Calculated properties

Q: What does r²SCAN give for ScHf3Co8 (R3m)?
A: The net moment is 0.7 μB per atom.

Task: estimate the r²SCAN result for tetragonal Ga2Cu9Y (I4_1/amd).
Answer: net moment 0.0 μB per atom

Q: What does r2SCAN+rVV10 give for Sc2SbTe (P4/mmm)?
A: The net moment is 0.0 μB per atom.

Q: What does r2SCAN+U give for monoclinic CrRb2O3 (P2_1/m)?
A: The net moment is 0.0 μB per atom.

Q: What does r2SCAN+rVV10 give for tetragonal InCd2LiTe4 (I-42m)?
A: The net moment is 0.0 μB per atom.

Q: What does r2SCAN+U give for rhombohedral Fe3K4F12 (R-3m) (remark: the magnetic order is undecided)?
A: The net moment is 0.3 μB per atom.
Experiment gives it a net moment of 0.285 μB/atom (at 10 K, by magnetisation and neutron diffraction, on a powder).

Q: What does r²SCAN give for cubic AuIrTh2 (Fm-3m)?
A: The net moment is 0.0 μB per atom.

Task: estimate the r²SCAN result for orthorhombic SnCu6Ge (Pmm2).
Answer: net moment 0.0 μB per atom

Q: What does r2SCANh give for monoclinic Nb10LiO18 (P2_1/c)?
A: The net moment is 0.0 μB per atom.

Q: What does r2SCAN+rVV10 give for half-Heusler ScNiBi (F-43m)?
A: The net moment is 0.0 μB per atom.

Q: What does r2SCAN+U give for tetragonal CoBa2Si2O7 (P-42_1m)?
A: The net moment is 0.0 μB per atom.

Task: estimate the r²SCAN result for MgCo2O4 (Fd-3m).
Answer: net moment 0.0 μB per atom

Q: What does r²SCAN give for tetragonal ULi4O5 (I4/m)?
A: The net moment is 0.0 μB per atom.

Q: What does r²SCAN give for orthorhombic ZnPtSc (Cmcm)?
A: The net moment is 0.0 μB per atom.

Task: estimate the r²SCAN result for tetragonal CaNa2P4O12 (P4/nbm).
Answer: net moment 0.0 μB per atom

Q: What does r²SCAN give for LiHoSe2 (R-3m) (remark: 4f moments left out)?
A: The net moment is 0.0 μB per atom.

Task: estimate the HSE result for Li3NbO4 (I-43m).
Answer: net moment 0.0 μB per atom

Q: What does r²SCAN give for Ta5W5Mo2 (C2/m)?
A: The net moment is 0.0 μB per atom.

Q: What does vdW-DF-cx give for trigonal In2TeS (P3m1)?
A: The net moment is 0.0 μB per atom.

Q: What does r²SCAN give for Li2O (Fm-3m)?
A: The net moment is 0.0 μB per atom.

Task: estimate the HSE result for ZnMoO2 (R-3m).
Answer: net moment 0.0 μB per atom

Task: estimate the r2SCAN+rVV10 result for Sb4Se3 (R-3m).
Answer: net moment 0.0 μB per atom

Task: estimate the r2SCAN+rVV10 result for spinel CdLu2Se4.
Answer: net moment 0.0 μB per atom

Q: What does r2SCANh give for monoclinic Fe2MgCu3O8 (C2/m)?
A: The net moment is 0.4 μB per atom.